Calculated properties

Q: What does DFT-r2SCAN give for Y2ZnAl3 (P3m1)?
A: The cell volume per atom is 20.8 A^3/atom.

Task: estimate the PET-OMAD-S (machine-learned potential) result for V2IrC (R3m).
Answer: cell volume per atom 11.2 A^3/atom

Task: estimate the SevenNet-0 (machine-learned potential) result for MgNbIrZn (F-43m).
Answer: cell volume per atom 16.2 A^3/atom

Task: estimate the r²SCAN+D3(BJ)-ATM result for Mg3Sn2Se5 (R-3m).
Answer: cell volume per atom 23.1 A^3/atom

Task: estimate the DFT-r2SCAN result for ScGe2GaSeS4 (Cm).
Answer: cell volume per atom 21.0 A^3/atom

Task: estimate the MS2 result for SrSnSSe (P4/mmm).
Answer: cell volume per atom 27.5 A^3/atom

Q: What does DFT-r2SCAN give for Mn3HgTe4 (P1) (-3% uniaxial strain along [010])?
A: The cell volume per atom is 32.0 A^3/atom.

Q: What does r²SCAN+rVV10 give for Ti3STe5 (P3m1)?
A: The cell volume per atom is 26.1 A^3/atom.

Q: What does SCAN+rVV10 give for Li2YLuS4 (I-4m2)?
A: The cell volume per atom is 19.6 A^3/atom.

Q: What does r²SCAN+SOC give for Sc6Ir3Cu2Ag (Immm)?
A: The cell volume per atom is 17.1 A^3/atom.

Task: estimate the DFT-r2SCAN result for NaScO2 (R-3m) (at 12 GPa).
Answer: cell volume per atom 14.4 A^3/atom

Task: estimate the MACE-MPA-0 (machine-learned potential) result for Ni3In (P63/mmc).
Answer: cell volume per atom 13.0 A^3/atom

Q: What does DFT-PBEsol give for Ge4MgSSe4 (R3m)?
A: The cell volume per atom is 21.0 A^3/atom.

Task: estimate the PET-MAD-S 1.6 (machine-learned potential) result for YScAg3 (Cmcm).
Answer: cell volume per atom 20.9 A^3/atom

Q: What does DFT-HSE06 give for AlNbPt2 (P4/mmm)?
A: The cell volume per atom is 15.1 A^3/atom.

Task: estimate the DFT-r2SCAN result for Pt4AgTi3Cu2 (Pmmm).
Answer: cell volume per atom 14.8 A^3/atom

Q: What does DFT-HSE06 give for ordered Sn0.5Ge0.5 (C2/m)?
A: The cell volume per atom is 28.7 A^3/atom.

In experiments on unstrained GeO2 (P42/mnm), the volume is 9.22 Å³/atom (diffraction).
Q: What does r²SCAN-L give for rutile GeO2 (P42/mnm) (+1% uniaxial strain along [110])?
A: The cell volume per atom is 9.5 A^3/atom.

Q: What does DFT-HSE06 give for Mg2C3 (C2/m) (+3.6% uniaxial strain along [001])?
A: The cell volume per atom is 10.9 A^3/atom.

Q: What does DFT-r2SCAN give for Cd5SSe3Te (R3m) (-2.4% uniaxial strain along [11-20])?
A: The cell volume per atom is 29.1 A^3/atom.

Task: estimate the PET-OMAD-S (machine-learned potential) result for Sr2CaSe3 (P-3m1).
Answer: cell volume per atom 28.2 A^3/atom

Q: What does DFT-PBEsol give for Hg3SSe2 (P3m1) (-2.4% uniaxial strain along [11-20])?
A: The cell volume per atom is 27.5 A^3/atom.

Q: What does vdW-DF3-opt2 give for CdGeI4 (P2/m)?
A: The cell volume per atom is 35.7 A^3/atom.

Task: estimate the PET-MAD-S 1.6 (machine-learned potential) result for Cu2P (Fm-3m).
Answer: cell volume per atom 13.5 A^3/atom